Computed values

PBEsol run on RuAg [No. 123] finished: D_calc = 11.61 g/cm3, average nearest-neighbor distance = 2.615 Å, lattice constant a = 2.615 Å, c-axis length = 4.368 Å, average of the 12 shortest interatomic distances from the Ag site = 2.780 Å
PBE run on InGaAlN3 [No. 156] finished: harmonic mean of the directional hole effective masses = 0.521 m_0
PBE run on HfMn2P [I41/amd] finished: largest local magnetic moment (spin contribution) = 0.000 μ_B
SCAN run on calcite-type scandium borate [No. 167] finished: calculated bandgap = 4.85 eV
rSCAN run on VTa2N3 [P-6m2] finished: heat of formation = -1.30 eV/atom
RPBE run on ordered AlP0.5As0.5 [No. 115] finished: softest optical mode frequency at q = 0 (negative if unstable) = 123.6 cm⁻¹
PBE run on rock salt zirconium monoarsenide finished: lattice constant a = 5.464 Å, D_calc = 6.766 g/cm3, average nearest-neighbor distance = 2.732 Å [expt.: a = 5.434 Å (B1)]
LDA run on B2NP [No. 187] finished: harmonic mean of the directional hole effective masses = 0.110 m_0
MACE-MPA-0 (machine-learned potential) run on ScCrB4 [No. 47] finished: volume per atom = 8.6 A^3/atom
PET-MAD-S 1.6 (machine-learned potential) run on W3GeSi5 [Imm2], -0.8% biaxial strain in the (001) plane finished: energy difference ΔE with respect to the unstrained lattice = 2.434 meV per atom, average of the two in-plane principal stresses (tension taken as positive) = -3.666 GPa
revPBE run on FeTaSe2Te2 [No. 187] finished: magnetic moment = 0.00 μB per atom
PET-MAD-S 1.6 (machine-learned potential) run on Au2InGaO4 [No. 12], -1% uniaxial strain along [001] finished: volume per atom = 13.3 A^3/atom
PBEsol run on ScPb2NbO6 [No. 25] (remark: doubtful) finished: CBM effective mass = 0.87 m_0
PBE run on CsKHfF6 [No. 156], +1.2% biaxial strain in the (0001) plane finished: volume per atom = 19.1 A^3/atom
r²SCAN run on Co2Te3O9 [P63/m] finished: largest local magnetic moment (spin contribution) = 3.040 μ_B
AM05 run on InGaNAs [R3m], +2.4% biaxial strain in the (0001) plane, other dimensions held finished: density of states within about 0.2 eV of the Fermi energy = 0.276 states/eV per atom
GLLB-SC run on gallium selenide, two-dimensional crystal, on the lattice of GaTe finished: CBM effective mass = 0.23 m_0
PBEsol run on ZrCr2MoN4 [No. 164], P3m1 order with 25% unlike pairs (remark: doubtful: the run may have ended in a false, metastable or unconverged electronic or spin state) finished: volume per atom = 9.3 A^3/atom
PBE run on rock-salt AgF [Fm-3m], +2.25% biaxial strain in the (001) plane (remark: doubtful) finished: density of states within about 0.2 eV of the Fermi energy = 0.138 states/eV per atom
MACE-MPA-0 (machine-learned potential) run on ZnHgSSe [No. 25], -1.5% biaxial strain in the (001) plane finished: energy difference ΔE with respect to the unstrained lattice = 1.880 meV per atom, average of the two in-plane principal stresses (tension taken as positive) = -0.810 GPa
PET-MAD-S 1.6+D3(BJ) (machine-learned potential) run on MoSTe [No. 160], -2.4% biaxial strain in the (0001) plane finished: softest optical mode frequency at q = 0 (negative if unstable) = 160.4 cm⁻¹
PBE run on AsAlO3 [No. 160], at 1.5 GPa finished: lattice constant a = 5.343 Å, c-axis length = 6.980 Å, D_calc = 4.327 g/cm3, average nearest-neighbor distance = 1.856 Å, shortest bond length from O to its first coordination sphere = 1.854 Å, first-shell O bond distance (max.) = 2.059 Å
PBEsol run on Ti4NbN5 [No. 12], +1% biaxial strain in the (010) plane finished: volume per atom = 9.7 A^3/atom
PBE+D3(BJ) run on VPtSSe3 [P3m1], -4.5% biaxial strain in the (0001) plane finished: magnetic moment = 0.17 μB per atom
PBE run on Ba2AsSbS6 [Fm-3m], on the lattice of Ba2ScSbS6 finished: density of states within about 0.2 eV of the Fermi energy = 0.427 states/eV per atom
LDA run on silicon finished: Poisson's ratio (Voigt–Reuss–Hill average) = 0.228, estimated Vickers hardness (empirical correlation) = 9.275 GPa, v_L (polycrystal) = 8.647 km s⁻¹, shear sound speed (polycrystalline) = 5.130 km s⁻¹, Debye temperature Θ_D from the average sound velocity = 623.3 K [expt.: Poisson's ratio = 0.22 (diamond, single crystal), Vickers hardness = 12 GPa, longitudinal speed of sound = 8.99 km/s (single crystal), transverse speed of sound = 5.4 km/s, Debye temperature = 650 K (diamond)]
PBEsol run on lanthanum aluminum germanide [No. 109] finished: bulk elastic modulus = 79 GPa
PBE run on KLaHf2O6 [No. 25] (remark: doubtful) finished: CBM effective mass = 0.79 m_0
revPBE run on rock salt indium nitride [No. 225] finished: volume per atom = 13.3 A^3/atom [expt.: InN (P63mc): volume = 15.39 Å³/atom (diffraction)]
RPBE+D3 run on AlCu [R-3m] finished: density of states within about 0.2 eV of the Fermi energy = 0.331 states/eV per atom, mean Fermi speed = 9.315 10⁵ m/s
PBE+D3(BJ) run on Sn2S2SeTe [P3m1], +1.5% biaxial strain in the (0001) plane finished: lattice constant a = 3.850 Å, c-axis length = 12.02 Å, D_calc = 5.472 g/cm3, average nearest-neighbor distance = 2.719 Å, shortest bond length from Te to its first coordination sphere = 2.928 Å, first-shell Te bond distance (max.) = 2.928 Å
PBE run on Si8Ge3C3Sn2 [No. 156], -1% uniaxial strain along [0001] finished: calculated bandgap = 0.00 eV